Calculated properties

| compound | symmetry | expt. | functional | result |
|---|---|---|---|---|
| Gd<sub>3</sub>ZrAs<sub>4</sub> | Pm-3m, no. 221 | - | r2SCAN | formation energy from the elements -1.6 eV/atom |
| SrIn<sub>2</sub>Se<sub>4</sub> | Cccm, no. 66 | - | r2SCAN+rVV10 | calculated bandgap energy 2.2 eV |
| NaLi<sub>2</sub>Mg<sub>3</sub>N<sub>3</sub> | I-4m2, no. 119 | - | r2SCAN | net magnetization 0.0 Bohr magnetons per atom |
| Gd4Co3Al5 | R-3m | - | r2SCAN | largest local moment 7.38 Bohr magnetons; μ_0M_s 0.00 T; absolute spin polarisation at the Fermi level 0.0 % |
| Na3TaTe4 | P-43m | - | PBE | calculated smallest direct band-gap energy E<sub>g</sub>,dir 2.06 eV |
| KLaCu<sub>2</sub>Sb<sub>2</sub> | C2/m, no. 12 | - | LDA | D<sub>calc</sub> 6.22 g cm⁻³; DOS(E<sub>F</sub>) 0.071 per eV per atom |
| lithium cyanate | Cm, no. 8 | - | r2SCAN+rVV10 | D<sub>calc</sub> 1.98 g cm⁻³; E<sub>coh</sub> 5.34 eV/atom |
| ZrNbBe<sub>2</sub>B<sub>2</sub> | P6<sub>3</sub>/mmc, no. 194 | - | r2SCAN | net magnetization 0.0 Bohr magnetons per atom |
| calcite-type aluminium orthoborate | - | - | PBE0 | calculated bandgap energy 8.8 eV |
| europium orthoniobate | P2/c, no. 13 | - | r2SCAN | atomic volume 13 Å³ per atom |
| CsGaSe<sub>3</sub> | P2<sub>1</sub>/c, no. 14 | volume 32.34 Å³/atom (diffraction) | r2SCAN+rVV10 | atomic volume 32 Å³ per atom |
| lutetium hydride oxide | F-43m, no. 216 | - | r2SCAN+rVV10 | formation energy from the elements -2.5 eV/atom |
| BiIrSe | P213 | - | r2SCAN+D4 | atomic volume 21 Å³ per atom |
| CaMn<sub>3</sub>V<sub>4</sub>O<sub>12</sub> | C2/m, no. 12 | - | r2SCAN+U | K<sub>0</sub> 211 GPa |
| Na3CoF6 | P21/c | - | r2SCAN | formation energy from the elements -2.7 eV/atom |
| VMo<sub>2</sub>S<sub>4</sub> | P-1, no. 2 | - | r2SCAN | largest local moment 2.12 Bohr magnetons; μ_0M_s 0.00 T; energy gain of the FM state over the most stable alternative spin configuration -162 meV per magnetic atom |